Computed values

| Compound | Space group | System | expt. | Method | Remark | Result |
|---|---|---|---|---|---|---|
| Ca2BiNbO6 | Amm2, #38 | - | - | DFT (r2SCAN) | doubtful | hole mass (harmonic mean over directions) 1.666 m_e |
| CuPt-ordered Ga2PAs | - | - | GaP0.5As0.5 (alloy, F-43m): band gap 2.05 eV | GW (G₀W₀@PBE) | - | calculated band gap 1.5 eV |
| Ni5Zn2Al3 | P4/mmm | - | - | DFT (r2SCAN) | - | density of states within about 0.2 eV of the Fermi level 0.474 states/eV per atom |
| SiO2 | Fd-3m | - | volume 15.04 Å³/atom (diffraction) | DFT (PBE) | - | volume 17 Å³ per atom |
| MnFeCo6 | Fm-3m, #225 | at the lattice parameters of MnFePd6 | - | PW91 | - | density of states within about 0.2 eV of the Fermi level 1.596 states/eV per atom; spin polarisation near the Fermi level -78.83 %; largest spin moment on one atom 3.483 μB |
| cubic GaSb | - | at the lattice parameters of AlSb | unstrained GaSb (F-43m): band gap 0.8 eV (80 K, optical absorption edge) | DFT (r2SCAN) | - | calculated smallest direct gap 0.208 eV |
| HfZrSn4S12 | - | isolated sheet, ε = +4% along the shortest lattice translation, zero transverse strain | - | MACE-MPA-0 (machine-learned potential) | - | energy relative to the unstrained cell 13.07 meV/atom; uniaxial stress, positive in tension 2.483 N/m |
| Cu2ZnSnS4 | I-42m | - | Cu2ZnSnS4 (I-4): volume 20.02 Å³/atom (293 K, diffraction) | MACE-MPA-0 (machine-learned potential) | - | volume 20 Å³ per atom |
| NbRu2Al | P4/mmm, #123 | [110]–[001] shear strain: +6.75% | - | DFT (r2SCAN) | - | density of states within about 0.2 eV of the Fermi level 0.294 states/eV per atom; mean Fermi velocity 4.206 10⁵ m/s; energy relative to the unstrained cell 22.53 meV/atom; shear stress 7.322 GPa |
| ZrSSe | P-6m2, #187 | - | - | PBE+D3(BJ) | - | volume 23 Å³ per atom |
| K2Ni2O3F2 | C2/m, #12 | - | - | PBE+U | - | formation energy -1.7 eV per atom |
| TaSe2 | Pa-3 | - | TaSe2 (P63/mmc): volume 21.58 Å³/atom (diffraction) | optB88-vdW | - | volume 22 Å³ per atom |
| Hg4Sb | R-3m, #166 | - | - | LAK | - | density of states within about 0.2 eV of the Fermi level 0.358 states/eV per atom |
| cubic SrTiO3 | Pm-3m | +1% uniaxial strain along [110] | unstrained SrTiO3 (Pm-3m): volume 11.91 Å³/atom (diffraction) | DFT (PBE) | - | volume 12 Å³ per atom |
| diamond (C) | - | (001) plane strained biaxially by -2% | unstrained C (diamond, Fd-3m): electron mass 0.386 m_e (single crystal, conductivity, time-resolved cyclotron resonance) | GFN1-xTB (tight binding) | - | electron effective mass 0.36 electron masses |
| SnSiO4 | Cmmm | -0.8% biaxial strain in the (100) plane | - | DFT-LDA | without LO-TO splitting | highest zone-center phonon 864 cm⁻¹ |
| GeSiN2O | Cm | -1.5% uniaxial strain along [100] | - | DFT (PBE) | - | lattice constant a 5.589 Å; lattice constant b 9.207 Å; lattice constant c 5.038 Å; density 3.709 g/cm³; mean distance to the nearest neighbour 1.720 Å; shortest distance from N to its first shell of neighbours 1.725 Å |
| Hf2NS | Pmm2 | - | - | MACE-MPA-0 (machine-learned potential) | - | bulk modulus 184 GPa |
| Hf3ZrS4Se4 | P3m1, #156 | - | - | PBE+D3(BJ) | - | electron effective mass 0.50 electron masses |
| Ni2In2SnSb | P-4m2, #115 | - | - | DFT (PBEsol) | - | volume 20 Å³ per atom |
| TeMoO6 | P4/mbm, #127 | 5 GPa | - | GLLB-SC | doubtful | electron effective mass 0.31 electron masses |
| La4ZrSi2O12 | R-3, #148 | (0001) biaxial strain, ε_∥ = -2.4%, ε_⊥ = 0 | - | DFT (PBEsol) | - | energy relative to the unstrained cell 19.80 meV/atom; mean in-plane stress, positive in tension -11.45 GPa |
| PbFe2TiO6 | R3, #146 | - | - | SevenNet-l3i5 (machine-learned potential) | - | bulk modulus 133 GPa |
| tetragonal BaTiO3 | P4mm, #99 | -1% uniaxial deformation along [001] | unstrained BaTiO3 (P4mm): smallest direct gap 3.05 eV (298 K, optical absorption) | GLLB-SC | - | calculated smallest direct gap 4.029 eV |